{"formula": "In4(P2S6)3", "sg": "P21/c", "xc": "PBEsol", "cell volume per atom [Å³/atom]": 23, "expt.": "volume 22.39 Å³/atom (diffraction)"}
{"formula": "h-yttrium manganate", "sg": "P6_3cm", "xc": "r²SCAN+D3", "site-resolved spin magnetic moment of Mn [Bohr magnetons]": 3.17, "expt.": "ordered moment 3.09 μB (for Mn, at 1.5 K, by neutron diffraction, on a powder)"}